DFT results

According to HSE06@PBE, BAl2P3 [Imm2] has a calculated minimum direct band gap of 1.879 eV. When unstrained HfN (Fm-3m) is measured, the band gap is 0 eV (a metal, no gap). According to r2SCAN, δ-HfN (biaxially strained by -1.2% in the (110) plane) has a calculated band-gap energy of 0.00 eV. As measured, In (I4/mmm) at ambient pressure has a density of 7.28 g/cm³ (298 K, from structural data). According to PBEsol, In [I4/mmm] (at 2 GPa) has a mass per unit volume of 7.766 g/cm^3, an average nearest-neighbour interatomic distance of 3.242 angstrom and a volumetric strain of -4.076 %. According to PBE, L12 Ni$_3$Si has an average electron speed at the Fermi level of 1.609 10⁵ m/s.